Computed values

AuCoIn (P63/mmc) by PBEsol -> magnetic moment 0.23 μB/atom
C15 ZrCo2 by PBE (remark: doubtful) -> magnetic moment 0.11 μB/atom
YFeCu (Imma) by PBE -> magnetic moment 0.43 μB/atom
LaFePtSn2 (I-4m2) by PBEsol -> magnetic moment 0.52 μB/atom
Mn2AlSb (P21), +1.6% biaxial strain in the (100) plane by LDA -> magnetic moment 1.16 μB/atom
V2RuFe (P4/mmm) by LDA -> magnetic moment 0.28 μB/atom
FeCo2NiB2 (Cm), +1% (010) biaxial strain by PBEsol (remark: doubtful) -> magnetic moment 0.63 μB/atom
La2CoNi7Zn2 (P-6m2), +1% (0001) biaxial strain by PBEsol -> magnetic moment 0.14 μB/atom
FeNi (Pmmn), lattice fixed to that of PdNi by PBEsol -> magnetic moment 1.70 μB/atom [experiment: unstrained Fe0.5Ni0.5 (alloy, Fm-3m): saturation moment per atom = 1.65 μB (magnetisation)]
B20 MnSi (P213), +1% (001) biaxial strain by revTPSS -> magnetic moment 0.50 μB/atom [experiment: unstrained MnSi (cubic B20, P213): saturation moment per atom = 0.2 μB (single crystal, SQUID magnetometry)]
MnTaNbO6 (P42nm), lattice fixed to that of MgTaNbO6 by PBEsol -> magnetic moment 0.56 μB/atom
MnNiP (P-62m), -0.8% (0001) biaxial strain by PBE -> magnetic moment 0.78 μB/atom
B2 TiCu by PBE -> magnetic moment 0.46 μB/atom
hcp Ni (P63/mmc), +3% biaxial strain in (0001), no Poisson relaxation by PBEsol -> magnetic moment 0.65 μB/atom [experiment: unstrained Ni (fcc, Fm-3m): saturation moment per atom = 0.604 μB (0 K)]
Mn3Sn (P63/mmc), spins ferromagnetic by PBEsol -> magnetic moment 1.28 μB/atom
CrMnO4 (Cmcm) by r2SCAN -> magnetic moment 0.83 μB/atom [experiment: Mn0.5Cr0.5O2 (alloy, orthorhombically distorted rutile, CaCl2 type, Pnnm): saturation moment per atom = 0.107 μB]
CoNiTi2O6 (R3), strained +4.5% in shear between [1-100] and [11-20] by PBE -> magnetic moment 0.50 μB/atom
Ti2Mo2CN3 (P3m1), -1.5% uniaxial strain along [0001] by optB88-vdW (remark: doubtful) -> magnetic moment 0.13 μB/atom
LiMnPO4 (I-4) by PBE+U -> magnetic moment 0.71 μB/atom
Ni5Au3 (I4/mmm), -3% (110) biaxial strain by PBEsol -> magnetic moment 0.31 μB/atom
BaCaMnF6 (Aea2) by r2SCAN -> magnetic moment 0.00 μB/atom
VGe3 (Pm-3n) by PBEsol -> magnetic moment 0.40 μB/atom
FeAlO3 (R32) by PBEsol+U -> magnetic moment 0.00 μB/atom [experiment: FeAlO3 (orthorhombic, Pna21): saturation moment per atom = 0.08 μB (powder, approximate, spontaneous magnetization per Fe)]
Cr3SnO8 (C2/m), +2.25% biaxial strain in the (001) plane, other dimensions held by LDA -> magnetic moment 0.50 μB/atom